Simulation summary

* cubic inverse perovskite GeOSr<sub>3</sub>: PBE+D3 V/N 26 Å³ per atom; vs experiment: GeOSr3 (Pnma): volume 25.73 Å³/atom (diffraction)
* TaNbC2 (space group P-6m2): PBEsol E<sub>f</sub> -0.2 eV per atom